DFT results

compound & space group & system & theory & remark & result & experimental value \\
\hline
ZrHfN$_2$ & P-6m2 & -1.5% biaxial strain in the (0001) plane & PET-MAD-S 1.6 (machine-learned potential) & - & elastic strain energy 8.604 meV/atom; mean in-plane stress σ$_∥$ (positive = tensile) -7.971 GPa & - \\
Hf$_3$S$_5$Se & - & 2D form, +1.5% biaxial strain in its plane & PBEsol & - & EA 5.09 eV & - \\
MgCs$_4$As$_2$Cl$_{12}$ & R-3m & +1% biaxial strain in the (10-10) plane & PBEsol & doubtful & hole effective mass (harmonic mean over directions) 1.892 mₑ & - \\
Mo$_6$TaTi & P4/mmm & - & SevenNet-l3i5 (machine-learned potential) & - & bulk modulus K 223 GPa & - \\
CrPC & R-3m & - & vdW-DF-cx & - & electronic DOS in a window of about ±0.2 eV centered on the Fermi energy 0.697 states/eV per atom & - \\
RuCoPdSi6 & I4mm & +3.6% biaxial strain in the (110) plane & PBE & - & cell volume per atom 15.1 Å³/atom & - \\
Al$_2$PAs & P3m1 & +2% biaxial strain in the (0001) plane & r2SCAN & - & cell volume per atom 22.3 Å³/atom & - \\
FeMg$_3$Te$_4$ & P-4m2 & +2.4% biaxial strain in the (110) plane & MACE-MPA-0 (machine-learned potential) & - & cell volume per atom 33.4 Å³/atom & - \\
ZrHfO$_4$ & P-4m2 & +3.6% biaxial strain in the (001) plane & WC & - & calculated E$_g$^dir 3.574 eV & - \\
SnCdCu$_2$O$_4$ & P-3m1 & - & r2SCAN & doubtful: the average over energy may be far from the value at the Fermi level itself, and can even change the other way & electronic DOS in a window of about ±0.2 eV centered on the Fermi energy 0.551 states/eV per atom & - \\
AlLa$_5$O$_9$ & P3m1 & - & HSE06@PBE & - & calculated E$_{gap}$ 3.72 eV & - \\
delta-WN & P-6m2 & -2.25% biaxial strain in the (0001) plane & LDA & - & cell volume per atom 9.7 Å³/atom & unstrained WN (P-6m2): volume = 10.23 Å³/atom (diffraction) \\
EuPtCd & Pnma & - & PBE+U & - & cell volume per atom 24.3 Å³/atom & - \\
klockmannite CuSe & P63/mmc & +1.6% biaxial strain in the (0001) plane & revPBE & - & electronic DOS in a window of about ±0.4 eV centered on the Fermi energy 0.373 states/eV per atom & - \\
FeMnY$_2$O$_6$ & P-6m2 & at 4 GPa & PBEsol & not the ground state & volumetric strain -2.287 % & - \\
MoNbS$_3$Se & P3m1 & +1% uniaxial strain along [1-100] & PBE & - & electronic DOS in a window of about ±0.2 eV centered on the Fermi energy 0.449 states/eV per atom & - \\
VW2CN2 & Cm & - & PBEsol & - & shortest C–neighbor distance in the first coordination shell 2.128 angstrom; first-shell C bond distance (max.) 2.165 angstrom & - \\
Ga$_2$B$_2$PSb$_3$ & R3m & - & MACE-MPA-0 (machine-learned potential) & - & lowest zone-center optical phonon frequency (negative if imaginary) 44.19 cm^-1 & - \\
rhombohedral AlF$_3$ & - & - & mBJ & - & CBM effective mass 0.62 mₑ & - \\
Ni$_2$SeS & P-6m2 & - & PBE & - & cell parameter a 3.570 angstrom; cell length c 5.240 angstrom; theoretical density 6.560 g/cm^3; mean distance to the closest neighbouring atom 2.428 angstrom; shortest S–neighbor distance in the first coordination shell 2.414 angstrom; first-shell S bond distance (max.) 2.414 angstrom & - \\
WZrO$_2$ & P-6 & at 4 GPa & PBE & - & cell volume per atom 11.9 Å³/atom & - \\
SnGe$_3$ & R3m & +1% biaxial strain in the (11-20) plane & PET-MAD-S 1.6 (machine-learned potential) & - & cell volume per atom 26.5 Å³/atom & - \\
HfTiZr2S8 & C222 & - & PET-MAD-S 1.6 (machine-learned potential) & - & E$_{form}$ -1.62 eV/atom & - \\
MnGeS$_2$ & C2/m & - & LDA & - & largest local spin magnetic moment μ$_{spin}$ 4.304 μ_B & - \\
SnSi$_2$Ge$_3$ & Cc & - & PBEsol & - & hole effective mass (harmonic mean over directions) 0.097 mₑ & - \\
fluorite-type GeO$_2$ & - & at 6 GPa & PET-OMAD-S (machine-learned potential) & - & enthalpy relative to the P6222 phase 234.1 meV/atom & - \\
ZrHfSi$_2$O$_8$ & Pm & - & SCAN & doubtful: it includes the strain energy of another functional's geometry & E$_{form}$ -3.31 eV/atom & - \\
Hf$_2$GeSiS$_2$ & P-4m2 & - & HSE06 & doubtful: the step to a band edge, which was taken from another method's bands, may not hold here & calculated E$_{gap}$ 0.00 eV & - \\
KCoF3 & P4/mmm & at 1.5 GPa & r2SCAN & - & cell parameter a 3.998 angstrom; cell length c 4.038 angstrom; theoretical density 3.989 g/cm^3; mean distance to the closest neighbouring atom 2.169 angstrom & KCoF3 (cubic perovskite, Pm-3m) at ambient pressure: density = 3.821 g/cm³ (298 K, X-ray density) \\
Lu$_4$As$_3$P & Pm-3m & - & PBE & doubtful & G$_{Hill}$ 48.24 GPa; Hill Young's modulus E$_H$ 121.8 GPa; elastic stiffness c11 191.1 GPa; elastic stiffness c12 32.38 GPa; elastic stiffness c44 34.15 GPa; Poisson's ratio (Hill) 0.262 & - \\
Rh$_2$NiCuF$_{12}$ & P-1 & - & r2SCAN & - & largest local spin magnetic moment μ$_{spin}$ 1.799 μ_B & - \\
In$_6$AsSb$_5$ & P3m1 & - & LDA & - & E$_{form}$ -0.09 eV/atom & - \\